Calculated properties

MgZrSc$_2$ in No. 47 by DFT-LDA => average volume per atom 21.9 A^3/atom
CrCu3 in Pm-3m by HSE06 hybrid DFT (remark: not the ground state) => average volume per atom 13.2 A^3/atom
Mo$_3$TiS$_2$Se$_6$ in No. 156 by GFN1-xTB (tight binding) (remark: doubtful: it relaxed to a cell whose proportions differ from the given one's by over 8%) => average volume per atom 19.4 A^3/atom
ordered In$_{0.4}$Ga$_{0.6}$As$_{0.6}$Sb$_{0.4}$ in No. 160 by MACE-MPA-0 (machine-learned potential) => average volume per atom 28.6 A^3/atom
ordered Ba$_{0.5}$Ca$_{0.5}$ in No. 227 by HSE06 hybrid DFT => average volume per atom 53.0 A^3/atom
ordered Mg$_{0.5}$Hg$_{0.5}$S in No. 160, pressurized to 2 GPa by WC => average volume per atom 23.3 A^3/atom
MgCd3O4 in Pmmm by HSEsol => average volume per atom 11.9 A^3/atom
ordered Ba$_{0.5}$Sr$_{0.5}$NbO$_3$ in No. 225, pressurized to 2.5 GPa by r2SCAN meta-GGA => average volume per atom 13.3 A^3/atom
WSe$_2$ in No. 186 by GFN1-xTB (tight binding) (remark: doubtful: it relaxed to a cell whose proportions differ from the given one's by over 8%) => average volume per atom 18.8 A^3/atom [observed: WSe2 (P63/mmc): volume = 20.15 Å³/atom (diffraction)]
ordered In$_{0.25}$Al$_{0.75}$As$_{0.25}$Sb$_{0.75}$ in No. 160 by DFT-LDA => average volume per atom 28.1 A^3/atom
SnGa$_3$AlSb$_2$Te in No. 8 by PBEsol0+SOC => average volume per atom 28.6 A^3/atom
RhIr$_2$Mg$_6$ in No. 164 by DFT (PBEsol) => average volume per atom 16.2 A^3/atom
Ti2TaSi2 in P4/mbm by AM05 => average volume per atom 15.0 A^3/atom
GaAgMgSe$_3$ in No. 8 by HSE06 hybrid DFT => average volume per atom 25.6 A^3/atom
ordered ScTe$_{0.5}$S$_{0.5}$ in No. 160, (11-20) in-plane biaxial strain of -2% by HSE06 hybrid DFT => average volume per atom 20.3 A^3/atom
CoSrO$_6$Br in No. 149 by r2SCAN meta-GGA => average volume per atom 12.4 A^3/atom